## 6H-Ba₃SrTa₂O₉
r²SCAN results
cell volume per atom: 16.6 A^3/atom
lab value: volume 16.35 Å³/atom (diffraction)

## As2 S2 Se1 (space group R3m)
vdW-DF results
cell volume per atom: 24.5 A^3/atom

## Ag2 Cu1 In1 (space group P3m1), under 8 GPa pressure
WC results
cell volume per atom: 16.1 A^3/atom

## Fe1 Ni3 (space group P6₃/mmc)
GGA-PBEsol results
cell volume per atom: 10.6 A^3/atom
lab value: Fe1 Ni3 (Pm-3m): volume 11.14 Å³/atom (diffraction)

## As1 Ge1 Sc4 Te2 (space group P2/m)
r2SCAN+rVV10 results
cell volume per atom: 22.9 A^3/atom

## Mg2RuH6 (space group Fm-3m), at 3 GPa
HSE results
cell volume per atom: 7.6 A^3/atom

## Zr2Nb2Ta4SiGe3 (space group I4mm)
PET-OMAD-S (machine-learned potential) results
cell volume per atom: 17.4 A^3/atom

## Nb4Mo2Co7 (space group R3m), +2.4% biaxial strain in the (0001) plane
GGA-PBEsol results
cell volume per atom: 13.3 A^3/atom